DFT results

Formula, Symmetry, Case, Functional, Remark, Result, experiment
trigonal Ta₆CN₂, P312, -, DFT-r2SCAN, -, a 5.331 Å; lattice parameter c 4.923 Å; crystal density 15.43 g/cm³; mean distance to the closest neighbouring atom 2.164 Å; shortest C–neighbor distance in the first coordination shell 2.170 Å; maximum distance from C to its first-shell neighbors 2.170 Å, -
orthorhombic LuVHg, Fmm2, "(010) biaxial strain, ε = -3%", DFT-PBEsol, -, maximum distance from Lu to its first-shell neighbors 3.491 Å; lattice strain perpendicular to the (010) planes 1.478 %, -
rock-salt lead telluride, Fm-3m, 1.5 GPa, GW (G0W0 from PBE), -, computed minimum direct band gap 0.836 eV, "PbTe (rocksalt, Fm-3m) at ambient pressure: smallest direct gap = 0.32 eV (300 K)"
cubic InHF, F-43m, -, SevenNet-0 (machine-learned potential), -, heat of formation -0.72 eV per atom, -
rhombohedral Cu₄V₃MnO₈, R-3m, -, PBE+U, -, volume 10.5 Å3/atom, -
orthorhombic YSc₃AlN₅, Imm2, "(010) biaxial strain, ε = -1.2%", DFT-r2SCAN, -, "E_strain 5.111 meV atom⁻¹; average in-plane normal stress (+ tensile, − compressive) -5.813 GPa", -
Pb3Sn2O7, I4/mmm, -, SevenNet-l3i5 (machine-learned potential), -, heat of formation -1.29 eV per atom, -
Li2TaNbO6, R-3, +3.6% biaxial strain in the (0001) plane, PBE0@PBE, -, computed energy band gap 5.24 eV, -
Ga3As2Sb, P3m1, -, DFT-PBE, doubtful: it includes the strain energy of another functional's geometry, heat of formation -0.25 eV per atom, -
trigonal Sn₂Si₆C₇Ge, P3m1, "(0001) biaxial strain, ε = +2.4%", GFN1-xTB (tight binding), -, computed energy band gap 0.00 eV, -
fluorite hafnia, -, -, DFT-PBEsol, -, Hill shear modulus 91.82 GPa; Young's modulus (Voigt–Reuss–Hill average) 244.8 GPa; elastic tensor component C11 564.5 GPa; elastic tensor component C12 83.67 GPa; elastic tensor component C44 41.79 GPa, "HfO2 (P21/c): shear modulus = 109.2 GPa (powder, sonic resonance at room temperature); HfO2 (phase not stated): Young's modulus = 220 GPa"
tetragonal YSc₂InN₄, I-4m2, -, DFT-PBE, -, electron band mass 0.30 m_0, -